{"formula": "zinc-blende ZnS", "xc": "SevenNet-0 (machine-learned potential)", "ΔE relative to P63mc [meV atom⁻¹]": -2.88}
{"formula": "Ga2AlAs3", "sg": "P3m1", "xc": "GGA-PBEsol", "cell volume per atom [Å³ per atom]": 22.8}
{"formula": "TaWHf2O8", "sg": "Cmmm", "xc": "LAK", "remark": "doubtful", "N(E) within ~0.4 eV of E_F [states/eV per atom]": 0.457}
{"formula": "Al2CuAgS4", "sg": "I-4", "xc": "PBE+D3", "remark": "without LO-TO splitting", "highest optical phonon frequency at Γ [1/cm]": 454}
{"formula": "Fe3CoPt3Ni5", "sg": "Pmm2", "xc": "GGA-PBE", "formation energy per atom [eV per atom]": -0.16}
{"formula": "Sc2InGaSiO8", "sg": "Cm", "xc": "r²SCAN", "remark": "doubtful", "hole eff. mass (directional harmonic avg.) [m_e]": 3.083}
{"formula": "NaI", "sg": "Fm-3m", "case": "-4.5% strain applied along the [111] axis", "xc": "GGA-PBEsol", "a-axis lattice constant [Å]": 6.371, "ρ [g/cm3]": 3.859, "⟨d_NN⟩ [Å]": 3.186, "min. I–1NN distance [Å]": 3.186, "maximum distance from I to its first-shell neighbors [Å]": 3.186, "average Poisson strain [%]": 1.581, "lab value": "unstrained NaI (NaCl type, Fm-3m): density 3.667 g/cm³ (293 K, X-ray); unstrained NaI (rock salt, Fm-3m): a = 6.475 Å"}
{"formula": "ordered Sc0.8Ga0.2N", "sg": "R-3m", "xc": "GGA-PBEsol", "ρ [g/cm3]": 4.919, "⟨d_NN⟩ [Å]": 2.203, "a-axis lattice constant [Å]": 3.138, "c lattice constant [Å]": 37.94, "mean distance d_avg of the 6 nearest atoms from the Ga site [Å]": 2.161}
{"formula": "LiBiI4", "sg": "C2/m", "xc": "GW (G₀W₀@PBE)", "calculated energy band gap [eV]": 2.94}
{"formula": "marcasite-type FeSe2", "sg": "Pnnm", "case": "+2% biaxial strain in the (010) plane", "xc": "GGA-PBE", "maximum distance from Se to its first-shell neighbors [Å]": 2.636, "(010) out-of-plane strain [%]": -0.572}
{"formula": "Bi2OSI2", "sg": "P-4m2", "xc": "PBE+D3(BJ)", "calculated smallest direct gap [eV]": 1.613}
{"formula": "W3Hf2N5", "sg": "P-6m2", "xc": "PET-OMat-S (machine-learned potential)", "compression modulus [GPa]": 306}
{"formula": "Eu2GaAl3", "sg": "R-3m", "case": "-2.25% biaxial strain in the (0001) plane", "xc": "MACE-MPA-0 (machine-learned potential)", "strain energy E_s [meV atom⁻¹]": 9.533, "average in-plane stress (tensile positive) [GPa]": -3.252}
{"formula": "W3MoSe4Te4", "sg": "Pmm2", "case": "-3% uniaxial strain along [001]", "xc": "PBE+D3(BJ)", "cell volume per atom [Å³ per atom]": 21.7}
{"formula": "B6N5P", "sg": "R32", "xc": "rVV10", "effective mass of electrons [m_e]": 0.71}
{"formula": "geikielite (TiMgO3)", "sg": "R-3", "case": "at a pressure of 9 GPa", "xc": "rigid-ion Morse (force field)", "cell volume per atom [Å³ per atom]": 10.1, "lab value": "TiMgO3 (R-3) at ambient pressure: volume 10.26 Å³/atom (diffraction)"}